Computed values

| Crystal | Symmetry | Case | Functional | Result | observed |
|---|---|---|---|---|---|
| Fe3Co7 | Amm2 | +1% biaxial strain in the (001) plane | EAM (force field) | volume 11.3 Å³/atom | - |
| AgCu3O2 | Cmce, orthorhombic | under biaxial strain of -2% in the (001) plane | PET-OMAD-S (machine-learned potential) | energy relative to the unstrained cell 0.984 meV/atom; mean in-plane stress, positive in tension -0.565 GPa | - |
| chalcopyrite MgSiAs2 | I-42d | - | PBEsol | density 3.591 g/cm³; mean distance to the nearest neighbour 2.425 Å; lattice constant a 5.936 Å; lattice constant c 10.62 Å; mean distance from the As site to its 2 nearest neighbours 2.361 Å | a = 5.908, c = 10.6 Å |
| SrMnSi | P4/nmm, tetragonal | - | PBEsol | volume 23.2 Å³/atom | - |